Within DFT-PBEsol, orthorhombic iron tetraboride is found to have a density of states within about 0.2 eV of the Fermi energy of 0.367 states/eV per atom. A sheet of Sb2S3 (Pnma) (2 layers) was studied in DFT (LDA), where its E<sub>vac</sub> − E<sub>CBM</sub> equals 4.34 eV. The point defect Ga<sub>Zn</sub> (site 1 of 2) in Zn<sub>3</sub>MgO<sub>4</sub> (No. 38) (1 in 12) was studied in DFT-PBE, where its theoretical maximum gap around the Fermi energy equals 1.054 eV and its theoretical energy gap between occupied and unoccupied states equals 0.000 eV. As measured, Mg0.25Zn0.75O (alloy, wurtzite, P63mc) has a band gap of 3.8 eV (film, 300 K, optical absorption). Within PET-MAD-S 1.6 (machine-learned potential), NbTaN (No. 129) is found to have a single-crystal elastic constant C44 of 107.6 GPa, a ν<sub>VRH</sub> of 0.292, an isotropic aggregate V<sub>P</sub> of 5.728 km s⁻¹, an aggregate shear-wave velocity V<sub>S</sub> of 3.104 km s⁻¹ and a Debye temperature from elastic constants of 438.1 K. ZrCl<sub>4</sub> (zirconium chloride) (No. 13) was studied in PBE+D3(BJ), where its ⟨ε<sub>∞</sub>⟩ equals 3.372 and its long-wavelength index of refraction (isotropic average) equals 1.836. Within DFT-PBEsol, Ni<sub>5</sub>Pt<sub>4</sub>Fe<sub>3</sub> (No. 47) is found to have a density of states within about 0.4 eV of the Fermi energy of 0.977 states/eV per atom, a spin polarisation in the vicinity of the Fermi level of -52.91 % and a largest single-site spin moment (m<sub>max</sub>) of 2.994 μB. Within DFT-PBE, a (100)-oriented SnCu<sub>2</sub>Ag surface (No. 40) (8.9 Å film) is found to have a theoretical bandgap energy of 0.00 eV. a (001)-oriented α-tellurium(IV) oxide surface (5.6 Å film) was studied in PBE+D3(BJ), where its ionization energy equals 6.07 eV. Within DFT-PBE, CoAg2Al3 (P3m1) is found to have a density of states within about 0.4 eV of the Fermi energy of 0.472 states/eV per atom, a spin polarisation in the vicinity of the Fermi level of -18.33 % and a largest single-site spin moment (m<sub>max</sub>) of 0.597 μB. Within vdW-DF-cx, a (11-20)-oriented MgS<sub>2</sub> surface (No. 166) (3.9 Å film) (remark: doubtful: it includes the strain energy of another functional's geometry) is found to have a surface energy γ of 0.70 J m⁻². SnGeO<sub>4</sub> (No. 65) was studied in PBE0@PBE, where its theoretical lowest direct band-gap energy E<sub>dir</sub> equals 3.156 eV. A neutral Si vacancy in B20 CoSi (P213) (32-atom cell) was studied in DFT-PBEsol, where its average outward breathing displacement of the defect's nearest neighbours equals -0.018 angstrom and its maximum change in position of a host atom equals 0.087 angstrom. LaCa<sub>3</sub> (No. 221) was studied in PBE+D3(BJ) (remark: doubtful), where its density of states within about 0.4 eV of the Fermi energy equals 1.772 states/eV per atom. Within SevenNet-l3i5 (machine-learned potential), PdTeSe (No. 156) is found to have an atomic volume of 22.8 Å³ per atom. The point defect Pt<sub>Cu</sub> in MoSi2-type CuHf<sub>2</sub> (under -0.8% of biaxial strain in the (001) plane, 1 in 9) was studied in DFT (r2SCAN), where its density of states within about 0.4 eV of the Fermi energy equals 0.505 states/eV per atom. Within DFT-PBE, Sn<sub>2</sub>Si<sub>3</sub>Ge<sub>5</sub> (No. 8) is found to have a lattice parameter a of 7.155 angstrom, a length of lattice vector b of 4.131 angstrom and a lattice parameter c of 17.11 angstrom. Within DFT (r2SCAN), B-ditantalum pentoxide is found to have an atomic volume of 12.0 Å³ per atom. In the lab, Ta2O5 (Pmmm) shows a volume of 12.73 Å³/atom (diffraction). MoHfN<sub>2</sub> (No. 187) was studied in rVV10, where its density of states within about 0.4 eV of the Fermi energy equals 0.540 states/eV per atom. Within DFT-PBE, a (11-20)-oriented SiSn surface (No. 166) (4.2 Å film, hydrogen-capped) is found to have an E<sub>vac</sub> − E<sub>CBM</sub> of 3.32 eV. The point defect V<sub>As</sub><sup>×</sup> (next to 4 Ga) in Ga<sub>2</sub>In<sub>2</sub>PAs<sub>3</sub> (No. 160) (32-atom cell, from the pure elements) was studied in DFT-PBEsol, where its defect formation energy equals 2.90 eV. Within PW91, a two-dimensional (2D) nanosheet of PtSnS<sub>4</sub> (No. 10) (2 layers) is found to have an E<sub>vac</sub> − E<sub>CBM</sub> of 4.76 eV. Within DFT-PBE, a (110)-oriented AgPS<sub>3</sub> surface (No. 12) (17.0 Å film) is found to have an E<sub>vac</sub> − E<sub>CBM</sub> of 4.28 eV. The point defect Pb<sub>Al</sub> (next to 4 Al and 8 Pt) in Al<sub>3</sub>Pt<sub>5</sub> (No. 55) (1 in 12) was studied in DFT-PBEsol, where its lattice parameter a equals 5.471 angstrom, its length of lattice vector b equals 10.93 angstrom, its lattice parameter c equals 3.955 angstrom, its average bond length at the dopant site (12 nearest neighbors) equals 2.864 angstrom and its lattice volume change on a per-atom basis equals 2.742 %. Within vdW-DF-cx, the point defect Se<sub>Mo</sub><sup>×</sup> in MoWSe<sub>4</sub> (No. 187) (24-atom cell) (remark: doubtful: the moment doesn't fit the electron count, so bands are partly filled on this k-mesh) is found to have a total spin magnetic moment of the cell of 0.601 μB and a largest single-site spin moment (m<sub>max</sub>) of 0.183 μB.